Q: What does BEEF-vdW give for Y₇NiPd₂ (space group Cmc2₁)?
A: The formation energy from the elements is -0.45 eV per atom.

Q: What does r²SCAN give for NaPd₄Si₄ (space group I4/m)?
A: The density ρ is 5.71 g/cm^3, the cohesive energy E_c is 4.37 eV per atom and the electronic DOS g(E_F) is 0.271 per eV per atom.

Task: estimate the r²SCAN result for the (201) surface of Ta4FeSi (space group P4/mcc).
Answer: WF 4.07 eV

Task: estimate the HSE06 result for cubic SrZrO3 (space group Pm-3m).
Answer: theoretical band gap 4.87 eV

Q: What does r2SCAN+rVV10 give for BaLu₂Se₄ (space group Pnma)?
A: The average volume per atom is 27.4 Å³ per atom.
Experimentally, it has a volume of 27.54 Å³/atom (293 K, diffraction).

Task: estimate the r²SCAN result for Co₂Pt₃ (space group R3̄m).
Answer: largest atomic magnetic moment 2.14 μ_B, μ_0M_s 0.00 T, abs((N_↑ − N_↓)/(N_↑ + N_↓)) at E_F 0.00 % and energy of the lowest non-ferromagnetic order relative to the ferromagnetic state -8 meV per magnetic atom

Task: estimate the r2SCAN+rVV10 result for SrBiSe₂ (space group P4/mmm).
Answer: net spin moment 0.00 μ_B/atom

Q: What does HSE06 give for Al₇Sb₃Te₇ (space group R3)?
A: The theoretical minimum direct energy gap is 2.49 eV and the theoretical fundamental gap including spin–orbit effects is 2.34 eV.

Q: What does r2SCAN+rVV10 give for Ca4SbAs (space group I4mm)?
A: The largest atomic magnetic moment is 0.06 μ_B, the μ_0M_s is 0.00 T and the energy of the lowest non-ferromagnetic order relative to the ferromagnetic state is 24 meV per magnetic atom.

Task: estimate the HSE06 result for Y₂MgZrO₆ (space group P2₁/c).
Answer: theoretical band gap 6.24 eV

Q: What does the study of a defect in DD-RSH-CAM (with r2SCAN's lattice and size correction) give for H at an interstitial site (Hᵢ) in BaSi₃O₇ (space group Ama2)?
A: The donor level below the CBM (DD-RSH-CAM) is 2.81 eV, the defect acceptor level above the VBM (DD-RSH-CAM) is 6.59 eV, the DD-RSH-CAM depth of the defect's deepest level from the nearer band edge is 2.81 eV and the E_f(H_i⁺) at the VBM (DD-RSH-CAM, relative to H₂ gas) is -4.58 eV.

Q: What does r²SCAN give for TiTa₂Si₆ (space group P6₂22)?
A: The r²SCAN adsorption energy of H is -0.31 eV.

Q: What does r²SCAN give for Ti₄Pt₂CN₂ (space group P3̄m1)?
A: The net spin moment is 0.00 μ_B/atom.

Q: What does r²SCAN give for a Ni₂GaSi₃(112) slab (space group P4̄m2) (no spin)?
A: The surface energy γ is 1.47 J m-2.

Q: What does r²SCAN give for a MgZnAl₂As₂Te₂(102) slab (space group P4̄2₁m)?
A: The surface energy γ is 0.49 J m-2.

Q: What does r²SCAN give for Pd₃₀Zn₄As (space group C2/m)?
A: The formation energy from the elements is -0.19 eV per atom.

Q: What does r2SCAN+rVV10 give for InTh₃Te₂ (space group Cmcm)?
A: The density ρ is 9.59 g/cm^3, the E_compound − E_competing phases is 14 meV atom⁻¹, the cohesive energy E_c is 5.38 eV per atom and the electronic DOS g(E_F) is 0.71 per eV per atom.

Task: estimate the r²SCAN result for the (100) surface of ScHf4N5 (space group I4/m).
Answer: surface energy γ 2.12 J m-2

Q: What does r²SCAN give for He at an interstitial site (Heᵢ) in Ta₄Ni₃P₄ (space group Pm)?
A: The change in total magnetization of the cell upon insertion of one He atom is 0.00 μ_B.

Task: estimate the PBEsol result for a Ti₂ReAl(221) slab (space group Fm3̄m).
Answer: WF 4.11 eV

Q: What does r²SCAN give for RbGa3O5 (space group Pbcm)?
A: The self-trapped hole (STH) level above E_v is 1.92 eV and the hole self-trapping energy is 0.77 eV.

Task: estimate the r2SCAN+rVV10 result for HgIn₂Se₄ (space group I4̄2m).
Answer: net spin moment 0.00 μ_B/atom

Q: What does r²SCAN give for KHf2S4 (space group Pnma)?
A: The net spin moment is 0.00 μ_B/atom.

Q: What does r²SCAN give for a Zn₄PS₂Br(102) slab (space group I4̄)?
A: The surface energy γ is 0.52 J m-2.

Q: What does r2SCAN+rVV10 give for a Ba₄Sb₂Te(310) slab (space group I4̄2d)?
A: The surface energy γ is 0.67 J m-2.

Q: What does r²SCAN give for AlTi3N4 (space group Pm-3m)?
A: The formation energy from the elements is -1.70 eV per atom.

Q: What does r²SCAN give for NaAg16Hg6RuSi8O32 (space group C2)?
A: The formation energy from the elements is -1.27 eV per atom.

Task: estimate the r²SCAN result for Mn₅Co₈Ir₂Si₅ (space group I4/m).
Answer: density ρ 9.22 g/cm^3, E_compound − E_competing phases 1 meV atom⁻¹, cohesive energy E_c 5.10 eV per atom and electronic DOS g(E_F) 0.25 per eV per atom

Task: estimate the r²SCAN result for KMgZrF₇ (space group P2₁/c).
Answer: density ρ 3.52 g/cm^3, E_compound − E_competing phases 14 meV atom⁻¹ and cohesive energy E_c 5.25 eV per atom

Task: estimate the r2SCAN+D4 result for CdGe₂I₂Br₄ (space group P3̄m1).
Answer: formation energy from the elements -0.63 eV per atom

Task: estimate the r2SCAN, with faces that a learned potential relaxed and DFT didn't result for LaPt₄In (space group F4̄3m) (face: (1 0 0)).
Answer: E_form of a 5 nm particle from MLFF-relaxed slabs not re-relaxed in DFT -0.637 eV per atom

Task: estimate the r²SCAN result for LaBiMg₆O₉ (space group P2₁/m).
Answer: average volume per atom 11.8 Å³ per atom